{"compound": "Ti4Fe", "space_group": "I4/m, no. 87", "system": "(001) plane strained biaxially by +0.8%", "method": "EAM (force field)", "cell volume per atom [Å3/atom]": 16.2}
{"compound": "Sr7CaN4", "space_group": "R3m, no. 160", "method": "DFT-r2SCAN", "density of states within about 0.4 eV of the Fermi energy [states/eV per atom]": 0.287}
{"compound": "TaNbCo3Cu", "space_group": "R3m, no. 160", "method": "DFT (LDA)", "cell volume per atom [Å3/atom]": 12.2}
{"compound": "MgY3O", "space_group": "Pm-3m, no. 221", "method": "DFT (LDA)", "Voigt–Reuss–Hill shear modulus [GPa]": 52.61, "Young's modulus E in the Hill approximation [GPa]": 129.4, "stiffness matrix element C11 [GPa]": 145.7, "stiffness matrix element C12 [GPa]": 46.62, "stiffness matrix element C44 [GPa]": 54.76, "ν_H": 0.229}
{"compound": "PtPdCu6", "space_group": "P4/mmm, no. 123", "method": "DFT-r2SCAN", "E_form [eV/atom]": -0.13}
{"compound": "Ba2TiSnO6", "space_group": "Fm-3m, no. 225", "method": "MS1", "cell volume per atom [Å3/atom]": 13.6}
{"compound": "Na3BiS4", "space_group": "I-43m, no. 217", "method": "DFT-PBEsol", "remark": "doubtful", "relative permittivity ε_r (electronic contribution, averaged over directions)": 6.802, "polarization-averaged long-wavelength refractive index": 2.608}
{"compound": "TaMoW8", "space_group": "P-1, no. 2", "method": "EAM (force field)", "Voigt–Reuss–Hill shear modulus [GPa]": 143.3, "Young's modulus E in the Hill approximation [GPa]": 368.9, "ν_H": 0.287, "longitudinal sound velocity v_l (polycrystalline) [km s⁻¹]": 5.150, "transverse acoustic velocity v_T in polycrystalline form [km s⁻¹]": 2.813, "Debye temperature from elastic wave velocities [K]": 370.4}
{"compound": "Ba2InO3Cl", "space_group": "P4/nmm", "method": "AM05", "computed smallest direct gap [eV]": 2.539}
{"compound": "Ga2AlSbTe3", "space_group": "Cm", "method": "PBEsol0", "computed smallest direct gap [eV]": 1.400}
{"compound": "Mg8Cu2AlZn", "space_group": "P422, no. 89", "system": "uniaxial strain ε = +0.5% along [001]", "method": "DFT-PBEsol", "minimum optical phonon frequency ω_min at the Γ point (imaginary modes negative) [cm^-1]": 100.4}
{"compound": "CsNdS2", "space_group": "P6_3/mmc, no. 194", "system": "at p = 3 GPa", "method": "DFT-PBEsol", "relative volume variation [%]": -6.168}
{"compound": "CsK3S2", "space_group": "P-4m2, no. 115", "method": "DFT-PBEsol", "total (electronic + ionic) dielectric constant": 6.9}
{"compound": "Y2Fe2Ga", "space_group": "Immm, no. 71", "method": "DFT-PBEsol", "incompressibility [GPa]": 96}
{"compound": "Mg3Sc2Ru", "space_group": "P4/mmm, no. 123", "method": "PET-OMat-S (machine-learned potential)", "cell volume per atom [Å3/atom]": 21.2}
{"compound": "K2NaAuO", "space_group": "P4/mmm", "method": "DFT-HSE06", "a [Å]": 5.389, "lattice parameter c [Å]": 4.503, "density [g/cc]": 3.989, "average nearest-neighbor distance [Å]": 2.681}
{"compound": "Mo8SiGe3", "space_group": "P422, no. 89", "method": "DFT-HSE06", "cell volume per atom [Å3/atom]": 14.9}
{"compound": "Mg3Cd2Se5", "space_group": "I-4m2, no. 119", "system": "with the lattice vectors of Mg3Hg2Se5", "method": "M05", "computed energy band gap [eV]": 3.68}
{"compound": "YSbO3", "space_group": "R3m", "system": "on the lattice of InSbO3", "method": "M06-HF", "computed smallest direct gap [eV]": 10.80}
{"compound": "InBPAs", "space_group": "Pmm2, no. 25", "method": "DFT-r2SCAN", "density of states within about 0.2 eV of the Fermi energy [states/eV per atom]": 0.019}
{"compound": "LiScNiPb", "space_group": "F-43m, no. 216", "method": "DFT-r2SCAN", "stiffness matrix element C44 [GPa]": 71.53, "ν_H": 0.235, "longitudinal sound velocity v_l (polycrystalline) [km s⁻¹]": 4.526, "transverse acoustic velocity v_T in polycrystalline form [km s⁻¹]": 2.663, "Debye temperature from elastic wave velocities [K]": 347.0}
{"compound": "TaAu", "space_group": "Pmma", "method": "r²SCAN+SOC", "density of states within about 0.2 eV of the Fermi energy [states/eV per atom]": 0.706, "mean magnitude of the group velocity on the Fermi surface [10⁵ m/s]": 4.731}
{"compound": "Pt6AuSb", "space_group": "Fm-3m", "method": "DFT-HSE06", "incompressibility [GPa]": 229}
{"compound": "Ta3Mo3Sb2", "space_group": "R32", "method": "TM", "E_form [eV/atom]": -0.20}
{"compound": "In2Al5As5Sb2", "space_group": "R3m, no. 160", "method": "DFT-PBEsol", "effective mass of electrons [m0]": 0.06}
{"compound": "BaAgBi", "space_group": "P6_3/mmc, no. 194", "method": "HISS", "cell volume per atom [Å3/atom]": 33.3, "lab value": "volume 32.39 Å³/atom (diffraction)"}
{"compound": "CV2", "space_group": "P-3m1, no. 164", "system": "+2.4% [11-20] uniaxial strain, lateral dimensions fixed", "method": "PET-MAD-S 1.6 (machine-learned potential)", "remark": "without LO-TO splitting", "highest phonon wavenumber at q = 0 (without LO–TO splitting) [cm^-1]": 698}
{"compound": "AlTe", "space_group": "R-3m, no. 166", "method": "vdW-DF2", "cell volume per atom [Å3/atom]": 34.7}
{"compound": "Ga4AlP3Sb2", "space_group": "R3m, no. 160", "method": "r²SCAN+SOC", "E_form [eV/atom]": -0.37}
{"compound": "wurtzite ZnS", "space_group": "P63mc", "system": "+3% shear strain between [0001] and [11-20]", "method": "PBEsol+D3(BJ)", "computed energy band gap [eV]": 2.03, "lab value": "unstrained ZnS (2H, P63mc): band gap 3.91 eV (2 K, gap at Gamma)"}
{"compound": "HfTiGe2Si2", "space_group": "C2, no. 5", "method": "DFT-HSE06", "remark": "doubtful: it includes the strain energy of another functional's geometry", "E_form [eV/atom]": -0.45}
{"compound": "Pb3SnSe4", "space_group": "R-3m", "system": "-3% biaxial strain in the (0001) plane, other dimensions held", "method": "DFT-r2SCAN", "energy relative to the unstrained structure [meV per atom]": 20.02, "average in-plane stress (tensile positive) [GPa]": -3.931}